DFT results

formula	symmetry	theory	remark	mean atomic volume [Å3/atom]	experiment
cubic double perovskite ReCrSr₂O₆	-	PBE	doubtful	12.1	-
SnF₂	P4₁2₁2	SevenNet-0 (machine-learned potential)	-	19.3	SnF2 (P212121): volume = 18.11 Å³/atom (diffraction)
Mg₄RbKAs₂S₂	C222	optB88-vdW	-	30.6	-
ordered Sc₀.₅Al₀.₅N	R3̄m	PBEsol	-	9.7	-
Al₂InP₂As	Imm2	PBEsol	-	22.7	-
WNbS₄	Pm	GFN1-xTB (tight binding)	-	16.4	-
ilmenite-type TaLiO₃	-	MACE-MPA-0 (machine-learned potential)	-	11.6	TaLiO3 (R3c): volume = 10.56 Å³/atom (diffraction)
ordered Hf₀.₂₅Zr₀.₇₅O₂	P1	PBEsol	-	11.2	-
Mg2SnZnO4	P4/mmm	PBE	-	12.0	-
NbBiSr₂O₆	I4/m	SevenNet-0+D3(BJ) (machine-learned potential)	-	14.9	-
Ni4SiGe3	Pm	PET-OMat-S (machine-learned potential)	-	13.3	-
Al3InB2P2As4	C2	PBE	-	20.1	-
Pt₃CoSi₄	Pm	AM05	-	13.9	-
Zr3SnS8	P-3m1	PBE+D3(BJ)	-	22.1	-
monoclinic HfO₂	-	PET-OMAD-S (machine-learned potential)	-	11.3	volume = 11.53 Å³/atom (diffraction)
Ga₂S₃	R3̄c	PET-MAD-S 1.6+D3(BJ) (machine-learned potential)	-	17.9	Ga2S3 (Cc): volume = 21.34 Å³/atom (294 K, diffraction)
Sn₂Hf₂S₃Te₃Se₂	Pm	r²SCAN+D3(BJ)	-	27.5	-
sellaite (MgF₂)	-	r2SCAN	-	10.8	volume = 10.87 Å³/atom (diffraction)
Al₄Ag	C2/m	PBEsol	-	16.3	-
ordered LaMg₂.₅Cd₁.₅	C222	r²SCAN+D3(BJ)	-	25.6	-
ordered Sn₀.₁Si₀.₉	Cm	r2SCAN	-	21.4	-
SnHfO₄	P2₁/m	SevenNet-0+D3(BJ) (machine-learned potential)	-	11.7	-
Ag2ZnSiSe4	I-4	PBE	-	24.9	-
Co₂Pd₃CrO₆	C2/m	SevenNet-0 (machine-learned potential)	-	12.0	-